Calculated properties

Calculations on SnPb3S2Se2 in Cm, monoclinic with MACE-MPA-0 (machine-learned potential) yield a formation energy per atom of -0.52 eV atom⁻¹.

Calculations on GdIr3Pt2 in P6/mmm, hexagonal with r²SCAN yield an atomic volume of 17.6 Å³ per atom.

Calculations on Na2NiSnTe4 in I-4, tetragonal with r²SCAN yield a formation energy per atom of -0.48 eV atom⁻¹.

Calculations on Zr2Au in I4/mcm, tetragonal with r²SCAN yield a calculated electronic band gap of 0.00 eV.

Calculations on TiSe in P63/mmc, hexagonal (ε_[0001] = -0.5%, uniaxial) with GGA-PBEsol yield a unit-cell edge length a of 3.364 Å, a length of lattice vector c of 6.727 Å, a crystal density of 6.389 g/cc, an avg. NN distance rNN of 2.569 Å, a shortest Se–neighbor distance in the first coordination shell of 2.569 Å and a maximum distance from Se to its first-shell neighbors of 2.569 Å. When unstrained TiSe (NiAs type, P63/mmc) is measured, a = 3.572, c = 6.205 Å (298 K).

Calculations on YAuSi in P-6m2, hexagonal with SevenNet-l3i5 (machine-learned potential) yield a formation energy per atom of -0.81 eV atom⁻¹.

Calculations on ordered Co2Si0.75Ge0.25 in Pm-3m, cubic with PET-OMat-S (machine-learned potential) yield a Γ-point frequency of the computational cell's topmost phonon branch of 411.6 cm^-1 and an excess enthalpy over a mechanical mixture of Fm-3m Co2Si and Fm-3m Co2Ge of 2.303 meV atom⁻¹.

With CHGNet 0.3.0 (machine-learned potential), we obtain for CoSn2 in I4/mcm, tetragonal (ε_[110] = -1.5%, uniaxial) (remark: without LO-TO splitting) a highest Γ-point phonon frequency of 125 cm^-1.

Calculations on ZnInF6 in R-3, rhombohedral ([0001]–[1-100] shear strain: +5.4%) with HSE (remark: without LO-TO splitting) yield a highest Γ-point phonon frequency of 558 cm^-1.

With HSE, we obtain for ZrCu2Sn2 in I4/mmm, tetragonal a formation energy per atom of -0.09 eV atom⁻¹.

Calculations on CuGaSe2 in P63/mmc, hexagonal with SevenNet-l3i5 (machine-learned potential) yield an atomic volume of 23.5 Å³ per atom. When CuGaSe2 (I-42d) is measured, the volume is 21.76 Å³/atom (293 K, diffraction).

With PET-MAD-S 1.6 (machine-learned potential), we obtain for CsYTeSe in R3m, rhombohedral an atomic volume of 36.0 Å³ per atom.

With r2SCAN+SOC, we obtain for Ta2Nb2CN in P3m1 (-1% biaxial strain in the (11-20) plane) a near-Fermi-level density of states (DOS, window half-width ≈ 0.2 eV) of 0.367 states/eV per atom, an E_strain of 4.425 meV atom⁻¹ and an average in-plane stress (tensile positive) of -5.322 GPa.

With GGA-PBEsol, we obtain for LaGaAsF in P4/nmm, tetragonal a near-Fermi-level density of states (DOS, window half-width ≈ 0.2 eV) of 0.474 states/eV per atom.

Calculations on Ti2FeIr2PdAl2 in P-4m2 with SevenNet-l3i5 (machine-learned potential) yield an atomic volume of 14.2 Å³ per atom.

With r2SCAN+D4, we obtain for CdSiF6 in Fm-3m, cubic (remark: without LO-TO splitting) a highest Γ-point phonon frequency of 729 cm^-1.

With SevenNet-0 (machine-learned potential), we obtain for ordered HgSe0.8Te0.2 in R3m, rhombohedral (ε_[0001] = +2.4%, uniaxial) an atomic volume of 32.2 Å³ per atom.

Calculations on MgCu2SiS2Se2 in C2, monoclinic with sX-LDA yield a calculated electronic band gap of 2.47 eV.

Calculations on ScZn2SbO6 in R3, rhombohedral with DD-RSH-CAM yield a calculated lowest direct band-gap energy E_dir of 5.967 eV.

With HSEsol, we obtain for Nb2CuGe in P4/mmm, tetragonal an incompressibility of 188 GPa.

Calculations on 2H-SiC ([11-20]–[1-100] shear strain: +4.5%) with GGA-PBEsol yield a static dielectric constant of 10.7. In experiments on unstrained SiC (α, 6H, P63mc), the static permittivity is 10.2.

With WC, we obtain for ScTi2InC in P4/mmm, tetragonal a near-Fermi-level density of states (DOS, window half-width ≈ 0.2 eV) of 0.660 states/eV per atom.

Calculations on YScAg in I4mm with r²SCAN yield an atomic volume of 24.6 Å³ per atom.

With r²SCAN, we obtain for RbMgAuSe2 in P2/c, monoclinic (keeping the KMgAuSe2 lattice) (remark: without LO-TO splitting) a highest Γ-point phonon frequency of 322 cm^-1.

With SevenNet-l3i5 (machine-learned potential), we obtain for K2NaLuF6 in I4/m a formation energy per atom of -3.42 eV atom⁻¹.

Calculations on Ta2NbIr in Fm-3m, cubic with r2SCAN+SOC yield a near-Fermi-level density of states (DOS, window half-width ≈ 0.2 eV) of 0.308 states/eV per atom and an avg. Fermi velocity vF of 3.210 10⁵ m/s.

With HSE06+D3(BJ), we obtain for Hf2ZrSeTe5 in P3m1, trigonal (under 4 GPa pressure) an atomic volume of 25.0 Å³ per atom.

Calculations on Na2GeSeTe in P21/m with LAK yield a calculated lowest direct band-gap energy E_dir of 1.251 eV.

With r²SCAN, we obtain for IrWO5 in I4mm a formation energy per atom of -1.29 eV atom⁻¹.

Calculations on Cs2SeCl4Br2 in I4/mmm, tetragonal ((001) in-plane biaxial strain of +3%, no out-of-plane cell relaxation) with r²SCAN yield a calculated lowest direct band-gap energy E_dir of 2.735 eV.

With GGA-PBEsol, we obtain for Sr2ScNbO6 in Fm-3m, cubic an incompressibility of 164 GPa.

With DFT-LDA, we obtain for Zr3Ga in Pm-3n, cubic (keeping the Ti3Ga lattice) a near-Fermi-level density of states (DOS, window half-width ≈ 0.2 eV) of 0.929 states/eV per atom.